Simulation summary

According to DFT (PBE), rosiaite-type lead metaantimonate (external pressure of 4.5 GPa) has a cell volume per atom of 14.5 Å3/atom. Experimentally, PbSb2O6 (P-31m) at ambient pressure has a volume of 14.49 Å³/atom (diffraction).
At the DFT-LDA level, ordered Ge₀.₅Si₀.₅O₂ (C2) (at the lattice parameters of SnSiO₄) shows an electron band mass of 0.59 m_0.
According to DFT (PBE), MoCrC (P3m1) (at the lattice parameters of HfMoC) has a c-axis Drude plasma frequency of 3.031 eV, a direction-averaged resistivity scaling figure of merit (ρ0λ) of 11.54 10⁻¹⁶ Ω m², a basal-plane ρλ of 10.21 10⁻¹⁶ Ω m² and a ρ × λ parallel to the c axis of 15.58 10⁻¹⁶ Ω m².
According to DFT-LDA, MgSn (Fm-3m) has an electronic density of states near the Fermi level (within about 0.2 eV) of 0.594 states/eV per atom and an average Fermi velocity of 9.944 10⁵ m/s.
According to B3LYP, rutile TiO2 (P42/mnm) has a theoretical Eg of 3.65 eV. Measurements on it find a band gap of 3.05 eV (rutile).
At the DFT (PBEsol) level, In2NbSbO8 (Cm) shows a cell volume per atom of 14.2 Å3/atom.
According to PET-OMat-S (machine-learned potential), AgK₅Te₃ (P-62m) has a formation energy of -0.81 eV per atom.
At the TPSS level, double perovskite RuLa₂LiO₆ (biaxial ε∥ = -1.5%, (010) plane) shows a direction-averaged hole mass mh (harmonic mean) of 2.226 m_0 and a maximum atom-resolved spin moment of 1.914 μ_B. In experiments on unstrained RuLa2LiO6 (P21/c), the ordered moment is 2.2 μB (for Ru, give or take 0.2, by neutron diffraction).
At the DFT-LDA level, SnCdTi₄C₂ (P-6m2) shows a formation energy of -0.73 eV per atom.
According to DFT (PBE), Ga₇Mn₅Tm (Imm2) has a formation energy of -0.23 eV per atom.
According to DFT (PBE), ordered Zr₀.₅Ti₀.₅As (P3m1) (32% unlike-species pairs, P3m1 ordering) (remark: doubtful: it includes the strain energy of another functional's geometry) has an energy relative to the P-6m2 ordering with 27% unlike pairs of 1.206 meV per atom.
According to DFT (PBE), Ga₃B₂P₅ (R3m) has a ρ of 3.753 g/cm3, a nearest-neighbor distance averaged over all atoms of 2.137 angstrom, an a-axis length of 3.622 angstrom, a unit-cell parameter c of 45.06 angstrom and an average of the 4 shortest interatomic distances from the B site of 2.124 angstrom.